compound; symmetry; case; observed; functional; remark; top optical phonon [cm-1]
CSe2; Pa-3; at 6 GPa; -; rVV10; without LO-TO splitting; 1246
Cd5 Hg2 Te7; R3m, No. 160; -; -; PET-MAD-S 1.6 (machine-learned potential); without LO-TO splitting; 155
URhGa5; P4/mmm; +0.8% uniaxial strain along [100]; -; DFT (PBEsol); without LO-TO splitting; 256
As4 Sc5 Se1; Immm, No. 71; -; -; SevenNet-l3i5 (machine-learned potential); without LO-TO splitting; 222
Cd1 Ge1 O4 Tl2; I-4, No. 82; -; -; DFT (PBEsol); without LO-TO splitting; 718
Ag3 Ni2 Sc3; P-62m, No. 189; -; -; SevenNet-l3i5 (machine-learned potential); without LO-TO splitting; 180
Al1 Ga1 Hf6 N1; P3m1, No. 156; -; -; PET-OMat-S (machine-learned potential); without LO-TO splitting; 497
copper(II) metavanadate; Amm2, No. 38; -; -; MACE-MPA-0+D3(BJ) (machine-learned potential); without LO-TO splitting; 1018
C6H8I2N2Ni; P2/c, No. 13; -; -; rVV10; without LO-TO splitting; 3226
C6H5N3OS; P2_1, No. 4; at 6 GPa; -; r²SCAN+D3(BJ); without LO-TO splitting; 3233
orthorhombic potassium metaaluminate; -; +1.6% equibiaxial strain in (001); -; r2SCAN meta-GGA; without LO-TO splitting; 912
Br1 Ge1 H3; Cmc2_1, No. 36; -; -; r²SCAN+D3(BJ); without LO-TO splitting; 2220
Li2 Mg1 S4 Ti1; I-42m, No. 121; -; -; DFT (PBEsol); without LO-TO splitting; 436
sudovikovite (platinum(IV) selenide); -; -; -; r²SCAN+D3(BJ); without LO-TO splitting; 228
B3 Re1 U1; P6_3/mmc, No. 194; +1.2% equibiaxial strain in (0001); -; DFT (PBEsol); without LO-TO splitting; 931
C3 Hf2 Nb2; C2/m, No. 12; -; -; PET-MAD-S 1.6 (machine-learned potential); without LO-TO splitting; 651
As1 Ba1 H1 Mg1; P4/nmm, No. 129; -; -; SevenNet-0 (machine-learned potential); without LO-TO splitting; 803
Au1 K3 S2; R32, No. 155; -; -; r2SCAN meta-GGA; without LO-TO splitting; 344
β-manganese(II) pyrovanadate; -; -; -; HSE06 hybrid DFT; without LO-TO splitting; 940
B2 C1 U1; R-3m, No. 166; -; -; MACE-MPA-0 (machine-learned potential); without LO-TO splitting; 1328
Ni2ZnSn4; R-3m; -; -; DFT (PBEsol); without LO-TO splitting; 213
Au2 Mg1 Se4 Si1; I-42m, No. 121; -; -; PET-OMAD-S (machine-learned potential); without LO-TO splitting; 381
dichromium phosphide; Pnma, No. 62; -; -; PET-OMat-S (machine-learned potential); without LO-TO splitting; 465
Sr2Pd4ZnPb3; P-4m2; -; -; HSE06 hybrid DFT; without LO-TO splitting; 172
Pt3 Si4; C2/m, No. 12; -; -; MACE-MPA-0 (machine-learned potential); without LO-TO splitting; 345
NiZnC4N4; P42/mcm; -; highest zone-centre phonon 2214 cm⁻¹ (powder, Raman spectroscopy); PET-OMat-S (machine-learned potential); without LO-TO splitting; 2255
xenon(II) fluoride; I4/mmm, No. 139; at 4 GPa; -; rVV10; without LO-TO splitting; 465
ZrTaGa4; P6/mmm; -; -; PET-OMat-S (machine-learned potential); without LO-TO splitting; 216
La1 Ru1 Sn1; P4/nmm, No. 129; -; -; HSE06 hybrid DFT; without LO-TO splitting; 209
In2 S6 Zr3; C2/m, No. 12; -; -; PET-OMAD-S (machine-learned potential); without LO-TO splitting; 330
LiCa2RuO6; I4/m; -; -; DFT (PBEsol); without LO-TO splitting; 737
C6H16Cu2N2O12; P-1; at 1.5 GPa; -; MACE-MPA-0+D3(BJ) (machine-learned potential); without LO-TO splitting; 3350